* rhombohedral Ni2Se3 (R-3), -1% biaxial strain in the (0001) plane: DFT-r2SCAN lattice parameter a 6.138 Å, lattice parameter c 15.83 Å, ρ 6.835 g/cc, nearest-neighbor distance averaged over all atoms 2.397 Å, shortest Se nearest-neighbour distance 2.390 Å, largest Se–ligand distance in the first coordination shell 2.454 Å
* PbTa2O6 (P4/mmm): optB88-vdW shear modulus (VRH average) 89.90 GPa, Young's modulus E in the Hill approximation 236.6 GPa, stiffness matrix element C11 435.1 GPa, stiffness matrix element C12 76.59 GPa, stiffness matrix element C13 132.4 GPa
* AgCuMgSiS4 (I-4): PET-OMAD-S+D3(BJ) (machine-learned potential) heat of formation -0.76 eV/atom
* Nb2VN3 (R32), +1.6% uniaxial strain along [1-100]: WC near-Fermi-level density of states (DOS, window half-width ≈ 0.2 eV) 0.148 states/eV per atom
* tetragonal AlCuTe2 (I-42d), +3% biaxial strain in the (001) plane: B3LYP calculated band gap 2.34 eV; vs experimental value: unstrained AlCuTe2 (I-42d): band gap = 2.06 eV
* tetragonal Pd5Pt2Fe3 (P4/mmm): DFT-r2SCAN (remark: doubtful: it includes the strain energy of another functional's geometry) heat of formation -0.13 eV/atom
* V2MoGe2 (P4/mbm): DFT-r2SCAN cell volume per atom 14.4 Å^3/atom
* BaLuTe2H (P4/mmm): DFT-r2SCAN heat of formation -1.45 eV/atom
* BaMg2Au2 (I4/mmm): DFT-HSE06 near-Fermi-level density of states (DOS, window half-width ≈ 0.2 eV) 0.374 states/eV per atom
* monoclinic PtVTiSe6 (Cm): vdW-DF-cx total magnetic moment per atom 0.11 Bohr magnetons per atom
* monoclinic Co2Au2TeO6 (C2/m): LDA+U total magnetic moment per atom 0.55 Bohr magnetons per atom
* tetragonal TiZrHfSiSe8 (I-4): MACE-MPA-0+D3(BJ) (machine-learned potential) heat of formation -0.88 eV/atom
* hexagonal ZnS (P6_3mc), +3% biaxial strain in the (0001) plane, other dimensions held: DFT-r2SCAN energy difference ΔE with respect to the unstrained lattice 19.24 meV/atom, mean in-plane normal stress in the tension-positive convention 5.053 GPa
* monoclinic Al3InSTe5 (Cm), at 1.5 GPa: DFT-HSE06 (remark: doubtful) m_e* 0.26 m₀
* PbSn2ZnSe4 (P4mm): DFT-PBEsol calculated band gap 0.00 eV
* tetragonal Pt4CdCa2Ge3 (P-4m2): DFT-r2SCAN calculated band gap 0.00 eV
* cubic Ti2MgO4 (Fd-3m), -2.4% biaxial strain in the (111) plane: DFT-PBEsol cell volume per atom 10.4 Å^3/atom
* rhombohedral SnIn2PdO6 (R3): SevenNet-l3i5 (machine-learned potential) stiffness matrix element C11 203.0 GPa, stiffness matrix element C12 148.5 GPa, stiffness matrix element C13 106.1 GPa, stiffness matrix element C33 171.6 GPa, stiffness matrix element C44 7.70 GPa
* tetragonal Ga3AuCa (I4mm): vdW-DF3-opt2 heat of formation -0.52 eV/atom
* tetragonal MnTa4 (I4/m): DFT-r2SCAN ρ 15.57 g/cc, nearest-neighbor distance averaged over all atoms 2.685 Å, lattice parameter a 7.281 Å, lattice parameter c 3.133 Å, ⟨d_NN⟩ (Mn site, 8-fold coordination) 2.685 Å
* monoclinic Ge4Sn2Te3Se3 (C2/m): PET-OMat-S (machine-learned potential) softest optical mode frequency at q = 0 (negative if unstable) -70.05 cm⁻¹
* monoclinic Al7P6Sb (Cm), +0.75% uniaxial strain along [010]: DFT-r2SCAN m_e* 0.33 m₀
* tetragonal RuCu8 (I4/mmm): DFT-r2SCAN near-Fermi-level density of states (DOS, window half-width ≈ 0.2 eV) 0.639 states/eV per atom, shear modulus (VRH average) 50.90 GPa, Young's modulus E in the Hill approximation 139.3 GPa, stiffness matrix element C11 275.4 GPa, stiffness matrix element C12 93.85 GPa, stiffness matrix element C13 161.3 GPa
* rhombohedral BiScS3 (R3c), +2% biaxial strain in the (0001) plane: DFT-HSE06 out-of-plane strain normal to (0001) -1.753 %
* triclinic C40H24S2 (P-1), at 1 GPa: SCC-DFTB+LJ (tight binding) (remark: doubtful) directional harmonic mean hole mass ⟨1/m_h*⟩⁻¹ 4.627 m₀
* orthorhombic Al2CuPd6 (Fmmm): DFT (LDA) (remark: doubtful: it includes the strain energy of another functional's geometry) heat of formation -0.61 eV/atom
* BaTa2Sb2O11 (Cm): DFT-r2SCAN calculated min. direct gap 3.131 eV
* LaN2 (Fm-3m): rSCAN cell volume per atom 16.5 Å^3/atom
* tetragonal Pt9CrTi2 (P4/mmm): DFT-PBEsol near-Fermi-level density of states (DOS, window half-width ≈ 0.4 eV) 0.707 states/eV per atom, spin polarization near E_F 43.79 %, largest atomic spin magnetic moment 3.014 Bohr magnetons
* trigonal Sn2PbS3 (P-3m1): mBEEF heat of formation -0.39 eV/atom
* Fe2Co3PtNi2 (Pmm2): HSE12s (remark: doubtful: the cell isn't fully relaxed) calculated band gap 0.00 eV
* monoclinic PbHf5Se8 (C2/m): DFT-r2SCAN (remark: doubtful: it includes the strain energy of another functional's geometry) heat of formation -1.15 eV/atom